Computed values

| crystal | space group | case | functional | remark | result | experiment |
|---|---|---|---|---|---|---|
| B2 NiGa | Pm-3m | - | DFT-LDA | - | lattice parameter a 2.841 Å | a = 2.886 Å (B2) |
| olivine-type Cd2GeO4 | Pnma | on the r2SCAN structure | r2SCAN0 | - | calculated smallest direct band-gap energy E<sub>g</sub>,dir 3.88 eV | - |
| Na<sub>2</sub>CdGe<sub>2</sub>Se<sub>6</sub> | Cc | - | r2SCAN+D4 | - | calculated band-gap energy 1.95 eV | - |
| PtCu3 | Pm-3m | - | r2SCAN+D3 | - | ΔH<sub>f</sub> -0.15 eV per atom | formation enthalpy -43.19 kJ/mol (powder, direct synthesis calorimetry) |
| β-PbF<sub>2</sub> | - | - | vdW-DF2 | - | isotropic modulus of rigidity 21.9 GPa; isotropic modulus of elasticity E 58.9 GPa; orientation-averaged Poisson's ratio 0.348; second-order elastic constant C<sub>11</sub> 98.1 GPa; second-order elastic constant C<sub>12</sub> 48.2 GPa; second-order elastic constant C<sub>13</sub> 48.2 GPa | shear modulus 22.7 GPa (β), Young's modulus 60.6 GPa (β), Poisson's ratio 0.334 (fluorite, 298 K, Hill average of single-crystal elastic constants, resonance), C11 88.8 GPa (fluorite, single crystal), C12 47.2 GPa (fluorite, single crystal) |
| Heusler Co2MnSi | Fm-3m | - | r2SCAN+D4 | - | average volume per atom 10.8 A^3/atom | volume 11.09 Å³/atom (diffraction) |
| Li<sub>2</sub>BeF<sub>4</sub> | R-3 | - | HSE06+D3 | - | lattice parameter a 13.169 Å; unit cell dimension c 8.827 Å | a = 13.19, c = 8.87 Å (H1_3 type) |
| LiAl(PO4)(OH) | P-1 | - | HSE06 hybrid DFT | - | high-frequency relative permittivity 2.59 | - |
| ZrGeTe<sub>4</sub> | Cmc2<sub>1</sub> | - | B3LYP | it relaxed far from the starting structure | average volume per atom 58.4 A^3/atom | volume 29.04 Å³/atom (150 K, diffraction) |
| UAs<sub>2</sub> | P4/nmm | - | HSEsol | - | ΔH<sub>f</sub> -1.02 eV per atom | formation enthalpy -252 kJ/mol (298 K) |
| Zr<sub>5</sub>Pb<sub>3</sub> | P6<sub>3</sub>/mcm | - | HSEsol | - | average volume per atom 22.8 A^3/atom | volume 23.04 Å³/atom (diffraction) |
| siderite (FeCO<sub>3</sub>) | R-3c | - | r2SCAN+D4 | - | spin moment at the Fe site 3.42 μB | ordered moment 5 μB (calcite type, for Fe, neutron diffraction) |
| AlB2-type TbB<sub>2</sub> | - | - | BEEF-vdW, with its ensemble's spread | - | ΔH<sub>f</sub> -0.55 eV per atom | - |
| Ba<sub>5</sub>In<sub>4</sub>Te<sub>4</sub>S<sub>7</sub> | Imm2 | - | HSE06 hybrid DFT | - | calculated band-gap energy 2.09 eV | band gap 2.13 eV (optical absorption edge) |
| RbFeMo2O8 | P-3m1 | - | optB86b-vdW | without LO-TO splitting | top zone-centre optical mode 931 1/cm | - |
| ferroelectric LiTaO<sub>3</sub> | R3c | - | HSE06, corrected for spin-orbit coupling | - | ΔH<sub>f</sub> -2.80 eV per atom | formation enthalpy -1419.2 kJ/mol (hexagonal, 298 K) |